Experimentally, Cu2GaAlTe4 (alloy, I-42d) has a band gap of 1.65 eV (film, optical absorption). When Cu2GaAlTe4 [I-4] is calculated with HSE06 hybrid DFT, the theoretical least direct gap is 1.66 eV. We ran r2SCAN meta-GGA on ordered Cs0.2K0.8I [Pmma] and found that its theoretical least direct gap is 4.14 eV. When Be3Ba2O5 [P-3c1] is calculated with r2SCAN meta-GGA, the theoretical least direct gap is 3.46 eV. When Sc3Fe2B3O12 [Ia-3d] is calculated with r2SCAN+U, the theoretical least direct gap is 2.29 eV. We ran r2SCAN meta-GGA on lithium fluoroborate [Cmcm] and found that its theoretical least direct gap is 9.91 eV. When Sr3Pb2Ta4O15 [P-3c1] is calculated with HSE06 hybrid DFT, the theoretical least direct gap is 4.45 eV, the theoretical band gap with spin-orbit coupling is 4.17 eV, the density is 8.48 g/cm³ and the energy above competing phases is 36 meV/atom. We ran HSE06 hybrid DFT on RaCaMo2O8 [P-3m1] and found that its theoretical least direct gap is 6.07 eV, its density is 4.14 g/cm³ and its energy above competing phases is 19 meV/atom. When W2V2Ba6O17 [P6_3/mmc] is calculated with HSE06 hybrid DFT, the theoretical least direct gap is 4.91 eV.